Computed values

Compound, Symmetry, lab value, Theory, Remark, Formation energy per atom [eV/atom]
defect chalcopyrite zinc selenogallate, -, -, rev-vdW-DF2, -, -0.62
pyrochlore lanthanum zirconium oxide, -, "formation enthalpy = -4102 kJ/mol (powder, 298 K, high-temperature oxide melt drop solution calorimetry)", PBE+D3, -, -3.56
alpha-indium monochloride, #198, formation enthalpy = -186 kJ/mol (cubic), B3LYP, it relaxed far from the starting structure, -1.06
dolerophanite (copper(II) oxysulfate), -, "formation enthalpy = -927.6 kJ/mol, or -1.202 eV/atom (298 K)", r2SCANh, -, -1.15
Nb4O15Sr5, #165, -, HSEsol, -, -3.12
pyrite-type SiP2, Pa-3, -, PBE, -, -0.14
chalcostibite copper antimony disulphide, #62, "formation enthalpy = -127 kJ/mol (at 298 K, by electromotive force measurements)", HSEsol, -, -0.34
erbium ferrite orthoferrite, -, formation enthalpy = -1397 kJ/mol (compiled experimental thermochemistry), PBE0, -, -2.81
palmierite-type barium orthovanadate, -, -, B3LYP, -, -3.16
KInSe2, C2/c, -, HSEsol, -, -1.04
antifluorite dipotassium selenide, -, "formation enthalpy = -394 kJ/mol, or -1.36 eV/atom (298 K, thermochemical tables)", PBEsol, -, -1.09
L21 GaMnRu2, -, -, PBE, -, -0.24
C15 HoRh2, -, -, LAK, -, -0.75
B2 ScPt, Pm-3m, formation enthalpy = -1.086 eV/atom, SCAN, -, -1.47
trigonal dilithium hexafluorozirconate, -, -, vdW-DF-cx, -, -3.49
nickel hexathiohypodiphosphate, #12, -, rVV10, -, -0.27
NaSi3BO8, P-1, -, r2SCAN+D3, -, -2.89
CaTaO2N, Pmc21, -, r2SCAN0, -, -2.69
RbTbSe2, R-3m, -, vdW-DF2, -, -1.84
C6Cr23, #225, formation enthalpy = -0.11738 eV/atom (298 K), revTPSS, -, -0.10
Ruddlesden-Popper Ba3S7Zr2, #136, -, rVV10, -, -2.00
fluorite-type AuGa2, -, -, AM05, -, -0.25
demicheleite-(I) (BiSI), Pnma, "formation enthalpy = -120 kJ/mol (at 298 K, by electromotive force measurements)", HSE06, -, -0.43
tetragonal sodium tetrathiophosphate, -, -, PBE+D3, -, -0.96